Simulation summary

At the r²SCAN level, orthorhombic Hf$_{10}$Ge$_4$Si$_8$SbTe [Pmmn] shows a volume per atom of 18.2 A^3/atom.
According to r²SCAN, tetragonal Ba$_2$Pt$_4$CuSb$_3$ (barium platinum copper antimonide) [P$\bar{4}$m2] has a volume per atom of 23.1 A^3/atom.
At the r2SCAN+rVV10 level, monoclinic Tl$_3$LuIn$_2$Se$_6$ (thallium lutetium indium selenide) [C2/m] shows a volume per atom of 27.1 A^3/atom.
According to r2SCAN+rVV10, Y5As4Te [Immm] has a volume per atom of 25.3 A^3/atom.
At the revTPSS level, rhombohedral intermetallic La$_2$Ru$_3$Al [R$\bar{3}$m] shows a volume per atom of 18.6 A^3/atom.
According to r2SCAN+U, Cr2Mo3O12 [C2/c] has a volume per atom of 16.7 A^3/atom.
At the r²SCAN level, Al12O17 [Cm] shows a volume per atom of 10.7 A^3/atom.
According to r2SCAN+rVV10, monoclinic Li$_3$Cs$_4$SiSbAs$_2$Te [P2/m] (spin-restricted) has a volume per atom of 32.7 A^3/atom.
At the r²SCAN level, Zr7Pb2C6 [R-3m] shows a volume per atom of 16.3 A^3/atom.
At the r²SCAN level, cubic V$_{15}$CuC$_{16}$ (vanadium copper carbide) [Im$\bar{3}$m] (spin-restricted) shows a volume per atom of 8.9 A^3/atom.
According to r²SCAN, hexagonal PtW$_8$Ta$_8$C$_8$N$_7$ [P$\bar{6}$m2] has a volume per atom of 10.9 A^3/atom.
At the r2SCAN+rVV10 level, monoclinic YBiO$_4$ (yttrium bismuth oxide) [C2/c] shows a volume per atom of 13.1 A^3/atom.
At the r²SCAN level, orthorhombic ThGe (thorium germanide) [Cmcm] shows a volume per atom of 27.3 A^3/atom. In the lab, ThGe (Fm-3m) shows a volume of 27.45 Å³/atom (diffraction).
At the r²SCAN level, trigonal Ti$_4$Pt$_2$C$_3$ (titanium platinum carbide) [P$\bar{3}$m1] shows a volume per atom of 12.1 A^3/atom.
According to r2SCAN+rVV10, cubic Sn$_4$Te$_3$Se [Pm$\bar{3}$m] has a volume per atom of 30.6 A^3/atom.
According to r²SCAN, triclinic AuTi$_{15}$O$_{32}$ (gold titanium oxide) [P$\bar{1}$] has a volume per atom of 10.6 A^3/atom.
At the r2SCAN+rVV10 level, tetragonal TlInP$_2$ (thallium indium phosphide) [I$\bar{4}$2d] shows a volume per atom of 26.3 A^3/atom.
According to r²SCAN, trigonal CeGeAsO$_6$ [P312] has a volume per atom of 12.1 A^3/atom.
According to r²SCAN, trigonal MgTi$_2$N (magnesium titanium nitride) [P$\bar{3}$m1] has a volume per atom of 14.6 A^3/atom.
At the r²SCAN level, rhombohedral GaAlO$_3$ (gallium aluminum oxide) [R32] shows a volume per atom of 9.1 A^3/atom.
According to r²SCAN, monoclinic Ti$_4$NbN$_5$ (titanium niobium nitride) [C2/m] has a volume per atom of 9.7 A^3/atom.
At the r²SCAN level, triclinic Re$_2$WRuNi$_2$O$_{11}$F [P$\bar{1}$] shows a volume per atom of 10.5 A^3/atom.
At the r²SCAN level, orthorhombic CuInHfSe$_3$ (copper indium hafnium selenide) [Cmcm] shows a volume per atom of 23.3 A^3/atom.
According to HSE06, LaNd2TaO7 [Cmcm] has a volume per atom of 14.5 A^3/atom.
According to r2SCAN+rVV10, monoclinic Ti$_{13}$W$_2$O$_{32}$ (titanium tungsten oxide) [C2] has a volume per atom of 11.5 A^3/atom.
According to HSEsol, orthorhombic Sr$_2$SnO (strontium tin oxide) [Cmcm] has a volume per atom of 25.5 A^3/atom.
According to r²SCAN, MoB2O6 [Pmn21] has a volume per atom of 12.3 A^3/atom.
At the r²SCAN level, PdInSb [Cmce] shows a volume per atom of 21.9 A^3/atom.
According to r²SCAN, WB [I41/amd] has a volume per atom of 14.6 A^3/atom.
At the HSE06 level, orthorhombic Ga$_3$AlN$_4$ (gallium aluminum nitride) [Pmn2$_1$] shows a volume per atom of 12.7 A^3/atom.
According to r2SCAN+rVV10, tetragonal Cu$_4$Bi$_4$O$_4$S$_5$ [P4/mmm] has a volume per atom of 16.9 A^3/atom.
At the r²SCAN level, triclinic Tl$_{23}$HgP$_{12}$O$_{42}$ [P1] shows a volume per atom of 17.1 A^3/atom.